Calculated properties

Q: What does rigid-ion Morse (force field) give for Li8SiGeO8 (space group Amm2) (-0.8% uniaxial strain along [010])?
A: The mean atomic volume is 9.5 Å3/atom.

Task: estimate the MACE-MPA-0+D3(BJ) (machine-learned potential) result for InAlO3 (space group R3m).
Answer: mean atomic volume 12.5 Å3/atom

Task: estimate the HSE06@PBE result for Li5BiO (space group F-43m) (at 2 GPa).
Answer: theoretical E_g (direct) 0.966 eV

Task: estimate the DFT-PBEsol result for Ta2NbCo9 (space group P-3m1) (uniaxially strained by +3% along [11-20]).
Answer: mean atomic volume 11.7 Å3/atom

Task: estimate the DFT-PBEsol result for Ta2CrAg2 (space group Fmmm) (pressure: 7.5 GPa).
Answer: a-axis length 3.621 Å, b 4.152 Å, c-axis length 21.20 Å, volumetric mass density 13.12 g/cm³ and mean nearest-neighbour distance 2.718 Å

Task: estimate the DFT-r2SCAN result for MoCSi (space group I4mm) (+2% biaxial strain in the (001) plane).
Answer: a-axis length 3.015 Å, c-axis length 8.589 Å, volumetric mass density 5.788 g/cm³, mean nearest-neighbour distance 2.049 Å, distance from molybdenum to the closest atom in its first coordination shell 2.155 Å and distance from Mo to its farthest first-shell neighbor 2.155 Å

Task: estimate the MACE-MPA-0 (machine-learned potential) result for Mn3SnN (space group R-3m) (ε_biax = +0.8% in the (0001) plane) (remark: doubtful).
Answer: E_strain 0.891 meV/atom and mean biaxial stress (tension positive) 1.436 GPa

Q: What does PBE+U give for CdFeZnF6 (space group Cc)?
A: The a-axis length is 5.447 Å, the b is 9.344 Å, the c-axis length is 9.644 Å and the conventional-cell β is 90.10 °.

Experiment gives CrN (Fm-3m) an ordered moment of 2.4 μB (for Cr, in the orthorhombic phase below the Néel point, by neutron diffraction).
Task: estimate the DFT-PBEsol result for rock-salt chromium nitride (space group Fm-3m) (remark: not the ground state).
Answer: avg. Fermi velocity v_F 2.399 10⁵ m/s, near-E_F spin polarization 59.62 % and maximum local spin moment 1.868 Bohr magnetons

Measurements on Rb2SnCl6 (Fm-3m) find a volume of 28.94 Å³/atom (diffraction).
Q: What does BLYP give for vacancy-ordered double perovskite Rb2SnCl6 (space group Fm-3m)?
A: The mean atomic volume is 33.5 Å3/atom.

Task: estimate the DFT-PBE result for NiRu (space group R-3m) (ε_biax = +2.4% in the (0001) plane).
Answer: density of states within about 0.2 eV of the Fermi energy 1.569 states/eV per atom, avg. Fermi velocity v_F 2.944 10⁵ m/s, E_strain 23.46 meV/atom and mean biaxial stress (tension positive) 11.76 GPa

Task: estimate the PET-OMAD-S (machine-learned potential) result for In2AlP2As (space group P3m1).
Answer: lowest ω_opt(Γ) (< 0 if imaginary) 41.02 cm-1

Task: estimate the DFT-PBE result for GeZr2O6 (space group C2).
Answer: distance from oxygen to the closest atom in its first coordination shell 1.774 Å and distance from O to its farthest first-shell neighbor 1.970 Å

Task: estimate the DFT-PBE result for WRe (space group Pm-3m) (pressure: 16 GPa).
Answer: density of states within about 0.2 eV of the Fermi energy 0.836 states/eV per atom

Experiment gives unstrained Ti (P63/mmc) a volume of 17.66 Å³/atom (diffraction).
Task: estimate the DFT-PBEsol result for ω-titanium (ε_biax = -0.8% in the (11-20) plane).
Answer: mean atomic volume 16.3 Å3/atom

Task: estimate the HSE03 result for Co3Zn2O8 (space group P63mc).
Answer: theoretical band gap E_g 1.46 eV